Computed values

Within DFT (r2SCAN), Ti (R-3m, No. 166) (+1.6% [1-100] uniaxial strain) is found to have a DOS near EF (about ±0.2 eV) of 1.110 states/eV per atom, an average band velocity magnitude at EF of 2.949 10⁵ m/s, a strain-induced change in total energy of 1.563 meV per atom and a uniaxial tensile stress (negative in compression) of 1.961 GPa.

Within hybrid DFT (HSE06), BaBi2O6 (C2/c, No. 15) is found to have a calculated band gap of 2.5 eV. In the lab, BaBi2O6 (P-31m) shows an optical gap of 1.93 eV (diffuse reflectance).

Within hybrid DFT (HSE06), RbNa2Au3BiAs (R3m) is found to have a calculated band gap of 0.8 eV.

MgV2O4 (I4_1/amd, No. 141) was studied in N12, where its cell volume per atom equals 10 Å³/atom. Measurements on MgV2O4 (Fd-3m) find a volume of 10.66 Å³/atom (diffraction).